DFT results

Crystal  Symmetry  System  experiment  Method  Remark  Result
ZrCo4Ge6 (001) surface  I-42m, no. 121  t_film = 12.8 Å  -  hybrid DFT (HSE06)  doubtful: it includes the strain energy of another functional's geometry  E_surf 1.42 J m⁻²
Fr2NiH4  I4/mmm, no. 139  -  -  hybrid DFT (HSE06)  -  volume 24.6 A^3/atom
MgBi2O4 (010) surface  C2/m, no. 12  t_film = 6.7 Å  -  DFT (PBEsol)  -  EA 3.17 eV
K2CdSn  Cmcm, no. 63  -  -  r2SCAN0  -  calculated widest gap in the density of states around EF 0.970 eV; calculated gap between the highest occupied and lowest unoccupied levels 0.970 eV
WAl4  Cm, no. 8  Ge_Al (site 2 of 7), 1 of 24 replaced  -  hybrid DFT (HSE06)  -  substitution energy 0.33 eV
Pt2Si3  P6_3/mmc, no. 194  W_Si (4-fold site), 1 of 18 replaced  -  DFT (PBEsol)  -  N(E) within ~0.4 eV of EF 0.329 states/eV per atom
PtGeS2Se  C2/m  P substituting for S (2-fold site), 12.5% P  -  Hartree-Fock  -  total magnetization of the cell 1 μB; max. atomic spin moment ms 0.421 μB
Ca2AuBi (110) surface  Fm-3m, no. 225  t_film = 7.9 Å  -  vdW-DF2  doubtful  E_vac − EF 3.62 eV
MnPd2Pt2Zn3  Pmmm, no. 47  -  -  HISS  -  N(E) within ~0.4 eV of EF 0.168 states/eV per atom; spin polarisation of the electronic states near the Fermi level -3.89 %; max. atomic spin moment ms 4.509 μB; E_mix (ref. MnPd4Zn3 and MnPt4Zn3, both Pmmm) 0.368 meV atom⁻¹
zirconium disulfide  R-3m, no. 166  two-dimensional crystal, number of layers: 1  -  MS2  -  EA 5.23 eV
ordered Cd0.25Zn0.75S  R3m, no. 160  -  Cd0.25Zn0.75S (alloy, P63mc): band gap = 3.2 eV (film, optical absorption)  hybrid DFT (HSE06)  -  calculated band-gap energy 2.68 eV
potassium germanium chloride  P2_1/m, no. 11  In_Ge, 1 of 6 replaced  -  DFT (r2SCAN)  -  substitution energy -0.05 eV